[G0W0+BSE] ordered ZnSe0.5S0.5 [Pmc21, #26]: median energy of optical excitations = 5.316 eV
[optPBE-vdW] CF5NS2 [P-1], at 1.5 GPa: theoretical smallest valence-to-conduction band gap at the same k-point = 3.392 eV
[DFT (r2SCAN)] W2CoPt9 [P4/mmm, #123]: bulk elastic modulus = 274 GPa
[mBEEF] Ti2Cu3 [Cmcm, #63] (remark: doubtful: it includes the strain energy of another functional's geometry): formation energy from the elements = -0.1 eV/atom; vs measured: Ti2Cu3 (P4/nmm): formation enthalpy = -46.8 kJ/mol (calorimetry)
[DFT (PBEsol)] Sn3Ge12C [P3m1, #156]: DOS near E_F (about ±0.4 eV) = 0.162 states/eV per atom
[DFT (r2SCAN)] Nb3Ti4Ge4 [Immm, #71], on the lattice of Nb3Co4Ge4: mean nearest-neighbour distance = 2.402 angstrom, mean distance d_avg of the 10 nearest atoms from the Ti site = 2.590 angstrom
[GAM] C8H9NOTe [P-1, #2], at 1.5 GPa: electron effective mass = 2.44 m_e
[DFT (r2SCAN)] Au2AlInO4 [R-3m, #166], on the lattice of Au2AlGaO4: single-crystal elastic constant C33 = 623.8 GPa, single-crystal elastic constant C44 = 5.95 GPa, Poisson's ratio (Voigt–Reuss–Hill average) = 0.422
[SCAN] SrCrF6 [Fm-3m]: magnetization M = 0.2 μB/atom
[CHGNet 0.3.0 (machine-learned potential)] TiV3C3 [R3m, #160]: volume per atom = 10 Å^3/atom
[DFT (r2SCAN)] In3SiN [Cmcm, #63] (remark: doubtful: it includes the strain energy of another functional's geometry): formation energy from the elements = 0.4 eV/atom
[r2SCAN+D3(BJ)] ordered Zr0.5Ti0.5Se2 [P2/m, #10], -2% uniaxial strain along [010]: cell length a = 6.114 angstrom, unit cell dimension b = 3.596 angstrom, c = 6.385 angstrom, mass density = 5.382 g/cm³, mean nearest-neighbour distance = 2.583 angstrom, distance from selenium to the closest atom in its first coordination shell = 2.561 angstrom
[hybrid DFT (HSE06)] Rb2K2AgAuSb2 [Pm, #6]: theoretical bandgap energy = 1.6 eV
[PBE0] Cs2KSbF6 [Fm-3m, #225]: theoretical bandgap energy = 6.1 eV
[hybrid DFT (HSE06)] Pb4SSe2Te [F222, #22]: formation energy from the elements = -0.5 eV/atom
[vdW-DF2] Hg2SiTe4 [I-42m, #121]: electron effective mass = 0.09 m_e
[SCAN+rVV10] NbPt2Al5 [I4/mmm, #139]: volume per atom = 15 Å^3/atom
[DFT (PBEsol)] K2BaIrO4 [I-4m2, #119], -1% biaxial strain in the (001) plane: magnetization M = 0.0 μB/atom
[HSE03] LaAg2Si2 [I4/mmm, #139]: DOS near E_F (about ±0.2 eV) = 0.221 states/eV per atom
[DFT (PBEsol)] ScInSe2 [P-3m1], on the lattice of ScInTe2: single-crystal elastic constant C44 = 6.27 GPa, Poisson's ratio (Voigt–Reuss–Hill average) = 0.237, aggregate compressional wave velocity V_P = 2.838 km/s, polycrystalline transverse sound velocity = 1.665 km/s, Debye temperature derived from elastic moduli = 177.6 K
[DFT (PBEsol)] Be2CdTe3 [I4/mmm, #139]: volume per atom = 22 Å^3/atom
[PBEsol+U] PbNiC2O6 [R-3m, #166], at 7.5 GPa: magnetization M = 0.2 μB/atom
[DD-PBE0] SrCaNI [P-6m2]: theoretical bandgap energy = 3.3 eV
[DFT (PBEsol)] Pb3O4 [Pbam]: formation energy from the elements = -1.1 eV/atom; vs measured: Pb3O4 (P42/mbc): formation enthalpy = -172.4 kcal/mol (291 K)